Task: estimate the HISS result for monoclinic TiSnPt2Se8 (P2/m, no. 10).
Answer: calculated band gap 0.83 eV

Q: What does r2SCAN meta-GGA give for orthorhombic W3Ti (Pmm2, no. 25)?
A: The ΔEf is 0.08 eV atom⁻¹.

Q: What does r2SCAN meta-GGA give for orthorhombic SrAlGaSe4 (Ama2, no. 40)?
A: The volume per atom is 27.1 Å^3/atom.

Q: What does r2SCAN meta-GGA give for orthorhombic AcBr2I (Cmcm, no. 63)?
A: The static dielectric constant κ is 10.1.

Task: estimate the MACE-MPA-0 (machine-learned potential) result for W2RhCu (I4/mmm) (remark: without LO-TO splitting).
Answer: highest optical phonon frequency at Γ 208 cm⁻¹

Task: estimate the HSE06 hybrid DFT result for Cd2La2CuAgP4 (Cm).
Answer: calculated direct band gap 0.839 eV

Task: estimate the DFT (PBEsol) result for full-Heusler Co2MnSb.
Answer: volume per atom 13.0 Å^3/atom

Task: estimate the DFT-LDA result for Rb2K2SeS (Pmn21) (+1% biaxial strain in the (010) plane).
Answer: calculated band gap 1.85 eV

Q: What does r2SCAN meta-GGA give for tetragonal MgPbSSe (P4/mmm, no. 123)?
A: The D_calc is 5.829 g/cm3, the average nearest-neighbor distance is 2.852 Å, the a is 4.136 Å, the c lattice constant is 5.705 Å and the ⟨dNN⟩ (Pb site, 6-fold coordination) is 2.900 Å.

Task: estimate the DFT-LDA result for tetragonal Cs2PbCl2At2 (I4/mmm, no. 139).
Answer: min. optical phonon freq. at Γ (imag. as negative) 20.65 cm⁻¹

Q: What does DFT (PBEsol) give for tetragonal BaZnSi3 (I-4m2, no. 119)?
A: The ρ0λ within the basal plane is 11.69 10⁻¹⁶ Ω m², the ρλ along the c-axis is 79.92 10⁻¹⁶ Ω m², the Poisson's ratio (Voigt–Reuss–Hill average) is 0.259, the polycrystalline longitudinal sound velocity is 5.084 km/s, the transverse sound velocity vt of the polycrystalline aggregate is 2.900 km/s and the Debye characteristic temperature from elastic data is 354.4 K.

Q: What does DFT-LDA give for tetragonal ordered Mg0.5Zn0.5O (P4/mmm, no. 123) (-0.5% [110] uniaxial strain)?
A: The calculated direct band gap is 3.169 eV.
Experiment gives Mg0.5Zn0.5O (alloy, P63mc) a band gap of 4.5 eV (film).

Q: What does PET-OMat-S (machine-learned potential) give for monoclinic SrCaGe2TeS3 (Pm, no. 6)?
A: The B0 is 26 GPa.

Q: What does SOGGA give for VWCr2 (Fm-3m) (remark: without LO-TO splitting)?
A: The highest optical phonon frequency at Γ is 321 cm⁻¹.

Task: estimate the PET-MAD-S 1.6 (machine-learned potential) result for trigonal CsLiGeF6 (P312, no. 149).
Answer: Hill-averaged shear modulus GH 13.42 GPa, Hill-averaged Young's modulus 34.94 GPa, elastic constant C11 45.99 GPa, elastic constant C12 18.87 GPa, elastic constant C13 19.26 GPa and elastic constant C33 59.21 GPa

Task: estimate the r2SCAN+rVV10 result for trigonal TiMnTe4 (P-3m1, no. 164) (+2.25% shear deformation between [11-20] and [0001]) (remark: without LO-TO splitting).
Answer: highest optical phonon frequency at Γ 271 cm⁻¹

Task: estimate the DFT (PBEsol) result for tetragonal Ta2Si (I4/mcm, no. 140) (+1.2% [100] uniaxial strain).
Answer: electronic density of states near the Fermi level (within about 0.2 eV) 0.559 states/eV per atom, strain-induced change in total energy 1.573 meV/atom and σ_uniaxial (tensile > 0) 2.805 GPa

Q: What does DFT-LDA give for monoclinic RbKZnSn (P21/m, no. 11) (+3.6% (001) biaxial strain)?
A: The strain-induced change in total energy is 3.908 meV/atom and the average of the two in-plane principal stresses (tension taken as positive) is 0.508 GPa.

Task: estimate the PET-OMAD-S (machine-learned potential) result for monoclinic SrSn2As2 (C2/m, no. 12).
Answer: volume per atom 27.1 Å^3/atom
As measured, SrSn2As2 (R3m) has a volume of 27.27 Å³/atom (diffraction).

Q: What does PET-OMAD-S (machine-learned potential) give for LiCaRuGa3 (R3m) (remark: without LO-TO splitting)?
A: The highest optical phonon frequency at Γ is 348 cm⁻¹.

Task: estimate the optB88-vdW result for tetragonal Al4CN2O (I-42m, no. 121) (under an applied pressure of 9 GPa).
Answer: calculated direct band gap 2.591 eV

Q: What does r2SCAN meta-GGA give for orthorhombic Ag10PtAu (Fmmm, no. 69)?
A: The volume per atom is 17.1 Å^3/atom.

Q: What does HISS give for tetragonal AgCuHgGeSe4 (I-4, no. 82) (+1% equibiaxial strain in (100), other strain components zero)?
A: The calculated direct band gap is 0.886 eV, the strain-induced change in total energy is 1.936 meV/atom and the average of the two in-plane principal stresses (tension taken as positive) is 1.221 GPa.

Q: What does MS2 give for Hf3Rh (Fm-3m)?
A: The volume per atom is 18.6 Å^3/atom.